First-principles data

Formula & Symmetry & Case & experimental value & Method & Remark & Result \\
\hline
YScInN$_3$ & Pmmm, orthorhombic & - & - & GGA-PBEsol & - & E$_f$ -1.23 eV atom⁻¹ \\
InC(0001) surface & P6$_3$/mmc, hexagonal & 5.0 Å thin film & - & r²SCAN & - & average DOS within approximately ±0.2 eV of the Fermi level 0.631 states/eV per atom \\
PtPdSi$_2$ & P2$_1$/m, monoclinic & $\mathrm{Cd_{Pd}}$ defect, -3% biaxial strain in the (010) plane (indexed on the ordered cell), 1 in 8 & - & SevenNet-0 (machine-learned potential) & - & substitution energy 2.09 eV \\
SnPtSe$_3$S & - & two-dimensional structure & - & GGA-PBEsol & - & E$_{vac}$ − E$_{VBM}$ 5.44 eV \\
Zn3SSe2 & P63mc & neutral Zn vacancy (next to 3 S and 1 Se), 36-atom cell, from the pure elements & - & PET-OMat-S (machine-learned potential) & - & E$_f$ 3.34 eV \\
NiSi(100) surface & Pmmn, orthorhombic & 13.3 Å thin film & - & r2SCAN+rVV10 & - & surface formation energy 1.88 J m-2 \\
CoNi$_3$Al$_4$ & Fmmm, orthorhombic & $\mathrm{Cd_{Al}}$ defect (site 1 of 3), with 12.5% cadmium & - & GGA-PBE & doubtful & net spin magnetisation per cell 1.353 μB \\
ZnSiO$_3$ & R32, rhombohedral & - & - & HSE06@PBE & - & computed maximum bandgap in the neighbourhood of the Fermi energy 5.266 eV; computed energy gap between occupied and unoccupied states 5.266 eV \\
delafossite CuInO2 & R-3m & neutral O vacancy, 28-atom cell, from the pure elements & - & GGA-PBE & doubtful: it includes the strain energy of another functional's geometry & E$_f$ 3.20 eV \\
CdMgSSe(11$\bar{2}$0) surface & R3m, rhombohedral & 8.3 Å thin film & - & LDA & doubtful: it includes the strain energy of another functional's geometry & surface formation energy 0.54 J m-2 \\
M'-YTaO$_4$ & P2/c, monoclinic & - & optical gap = 5.1 eV (at an unstated temperature, from absorption and luminescence, on a powder) & GGA-PBEsol & - & computed energy band gap 3.97 eV \\
rock salt TiN & - & - & band gap = 0 eV (rock-salt (B1), a metal, no gap) & LDA (VWN) & - & computed energy band gap 0.00 eV \\
Ge$_2$SSe & - & neutral $\mathrm{Ge_{Se}}$ defect in a sheet, 32-atom supercell, referenced to the pure elements & - & GGA-PBE & doubtful: it includes the strain energy of another functional's geometry & E$_f$ 1.90 eV \\
La$_2$Pd$_4$CdPb & P$\bar{3}$m1, trigonal & - & - & GGA-PBE & - & computed energy band gap 0.00 eV \\
Ru$_2$N(11$\bar{2}$0) surface & R$\bar{3}$m, rhombohedral & 6.9 Å thin film & - & r²SCAN & - & work function φ 5.64 eV \\
HfTa$_2$C$_3$ & P$\bar{3}$m1, trigonal & - & - & GGA-PBE & - & average DOS within approximately ±0.4 eV of the Fermi level 0.278 states/eV per atom \\